{"compound": "δ-tungsten mononitride", "system": "uniaxial [1-100] strain of -0.5%", "method": "PET-OMat-S (machine-learned potential)", "remark": "without LO-TO splitting", "highest optical phonon frequency at Γ [cm⁻¹]": 391}
{"compound": "O8RuTa3", "space_group": "R-3", "method": "SevenNet-0 (machine-learned potential)", "remark": "without LO-TO splitting", "highest optical phonon frequency at Γ [cm⁻¹]": 612}
{"compound": "HgLuSn", "space_group": "F-43m", "method": "SevenNet-0 (machine-learned potential)", "remark": "without LO-TO splitting", "highest optical phonon frequency at Γ [cm⁻¹]": 121}
{"compound": "L12 Ga3Sc", "method": "PET-OMat-S (machine-learned potential)", "remark": "without LO-TO splitting", "highest optical phonon frequency at Γ [cm⁻¹]": 234}
{"compound": "Ge2PbSn3", "space_group": "Imm2", "method": "PET-OMat-S (machine-learned potential)", "remark": "without LO-TO splitting", "highest optical phonon frequency at Γ [cm⁻¹]": 209}
{"compound": "Al2NP", "space_group": "P3m1", "system": "(0001)-plane biaxial strain: -2%", "method": "AM05", "remark": "without LO-TO splitting", "highest optical phonon frequency at Γ [cm⁻¹]": 644}
{"compound": "trigonal tellurium", "space_group": "P3221", "system": "uniaxial [1-100] strain of -1.5%", "method": "PET-OMat-S+D3(BJ) (machine-learned potential)", "remark": "without LO-TO splitting", "highest optical phonon frequency at Γ [cm⁻¹]": 136, "measured": "unstrained Te (P3221): highest zone-centre phonon = 142 cm⁻¹ (Raman)"}
{"compound": "MoN2Ti", "space_group": "P-3m1", "method": "PBEsol", "remark": "without LO-TO splitting", "highest optical phonon frequency at Γ [cm⁻¹]": 622}
{"compound": "rocksalt silver bromide", "space_group": "Fm-3m", "system": "(111)-plane biaxial strain: +0.5%", "method": "PW91", "remark": "without LO-TO splitting", "highest optical phonon frequency at Γ [cm⁻¹]": 71, "measured": "unstrained AgBr (Fm-3m): highest zone-centre phonon = 85 cm⁻¹ (25 K, far-infrared reflection)"}
{"compound": "ordered Ga0.5Al0.5Bi", "space_group": "P-4m2", "system": "uniaxial [001] strain of +2%", "method": "PET-OMat-S+D3(BJ) (machine-learned potential)", "remark": "without LO-TO splitting", "highest optical phonon frequency at Γ [cm⁻¹]": 292}
{"compound": "CdMgS3Zn", "space_group": "P3m1", "method": "PBE", "remark": "without LO-TO splitting", "highest optical phonon frequency at Γ [cm⁻¹]": 355}
{"compound": "As3GaIn5P3", "space_group": "P3m1", "method": "PET-OMat-S (machine-learned potential)", "remark": "without LO-TO splitting", "highest optical phonon frequency at Γ [cm⁻¹]": 313}
{"compound": "Co3Fe2Ni3", "space_group": "P4mm", "method": "PET-OMat-S (machine-learned potential)", "remark": "without LO-TO splitting", "highest optical phonon frequency at Γ [cm⁻¹]": 278}
{"compound": "AsCd2MgP", "space_group": "P3m1", "system": "uniaxial [11-20] strain of +3.6%", "method": "PBEsol", "remark": "without LO-TO splitting", "highest optical phonon frequency at Γ [cm⁻¹]": 230}
{"compound": "SbScSeTe2", "system": "nanosheet", "method": "PET-OMat-S (machine-learned potential)", "remark": "without LO-TO splitting", "highest optical phonon frequency at Γ [cm⁻¹]": 236}
{"compound": "magnesium sulfate (MgSO4)", "space_group": "Cmcm", "method": "PBEsol", "remark": "without LO-TO splitting", "highest optical phonon frequency at Γ [cm⁻¹]": 1183, "measured": "MgSO4 (Pnma): highest zone-centre phonon = 1256 cm⁻¹ (powder, Raman spectroscopy)"}
{"compound": "ferroelectric sodium nitrite", "system": "uniaxial [010] strain of +0.8%", "method": "CHGNet 0.3.0 (machine-learned potential)", "remark": "doubtful: it relaxed to a cell whose proportions differ from the given one's by over 8%; without LO-TO splitting", "highest optical phonon frequency at Γ [cm⁻¹]": 1277, "measured": "unstrained NaNO2 (ferroelectric, Imm2): highest zone-centre phonon = 1320 cm⁻¹ (298 K, A1 internal mode nu1, only TO modes listed)"}
{"compound": "palladium ditelluride (PdTe2)", "space_group": "Pa-3", "system": "1 GPa", "method": "PBEsol", "remark": "without LO-TO splitting", "highest optical phonon frequency at Γ [cm⁻¹]": 175}
{"compound": "zincblende cadmium telluride", "space_group": "F-43m", "system": "(001)-plane biaxial strain: -1.2%", "method": "bond-order (force field)", "remark": "without LO-TO splitting", "highest optical phonon frequency at Γ [cm⁻¹]": 187, "measured": "unstrained CdTe (F-43m): highest zone-centre phonon = 141 cm⁻¹ (Raman scattering)"}
{"compound": "MoSeTe", "space_group": "P-6m2", "system": "-1.5% biaxial strain in the (0001) plane", "method": "rVV10", "remark": "without LO-TO splitting", "highest optical phonon frequency at Γ [cm⁻¹]": 322}
{"compound": "half-Heusler AuScSn", "space_group": "F-43m", "system": "under uniaxial strain of +3% in the [001] direction, other dimensions fixed", "method": "PBEsol", "remark": "without LO-TO splitting", "highest optical phonon frequency at Γ [cm⁻¹]": 201}
{"compound": "NbSi4Ti", "space_group": "F222", "method": "PET-OMat-S (machine-learned potential)", "remark": "without LO-TO splitting", "highest optical phonon frequency at Γ [cm⁻¹]": 415}
{"compound": "beta-gallium nitride", "method": "revPBE+D3", "remark": "without LO-TO splitting", "highest optical phonon frequency at Γ [cm⁻¹]": 576, "measured": "highest zone-centre phonon = 552 cm⁻¹"}
{"compound": "germanium carbide (GeC)", "space_group": "P3m1", "system": "ε_biax = -4.5% in the (0001) plane, all other strains zero", "method": "r2SCAN", "remark": "without LO-TO splitting", "highest optical phonon frequency at Γ [cm⁻¹]": 847}
{"compound": "Sr3HfSn2O9", "space_group": "Cmmm", "method": "SevenNet-0 (machine-learned potential)", "remark": "without LO-TO splitting", "highest optical phonon frequency at Γ [cm⁻¹]": 776}
{"compound": "HfNbO4", "space_group": "P-4m2", "method": "MACE-MPA-0 (machine-learned potential)", "remark": "without LO-TO splitting", "highest optical phonon frequency at Γ [cm⁻¹]": 603}
{"compound": "C2TaTi", "space_group": "Pmmn", "method": "r2SCAN", "remark": "without LO-TO splitting", "highest optical phonon frequency at Γ [cm⁻¹]": 672}
{"compound": "Ca2O6RuZr", "space_group": "P4/mmm", "method": "SevenNet-0 (machine-learned potential)", "remark": "not the ground state; without LO-TO splitting", "highest optical phonon frequency at Γ [cm⁻¹]": 741}
{"compound": "molybdenum diselenide (MoSe2)", "system": "nanosheet", "method": "PET-OMat-S (machine-learned potential)", "remark": "without LO-TO splitting", "highest optical phonon frequency at Γ [cm⁻¹]": 346}
{"compound": "MgCu2-type W2Zr", "method": "r2SCAN", "remark": "without LO-TO splitting", "highest optical phonon frequency at Γ [cm⁻¹]": 258}
{"compound": "Bi3Sb2Te5", "space_group": "R-3m", "method": "PET-OMAD-S (machine-learned potential)", "remark": "without LO-TO splitting", "highest optical phonon frequency at Γ [cm⁻¹]": 116}
{"compound": "AlCuPt2", "space_group": "P4/mmm", "system": "uniaxial [001] strain of +2.4%", "method": "PBEsol", "remark": "without LO-TO splitting", "highest optical phonon frequency at Γ [cm⁻¹]": 257}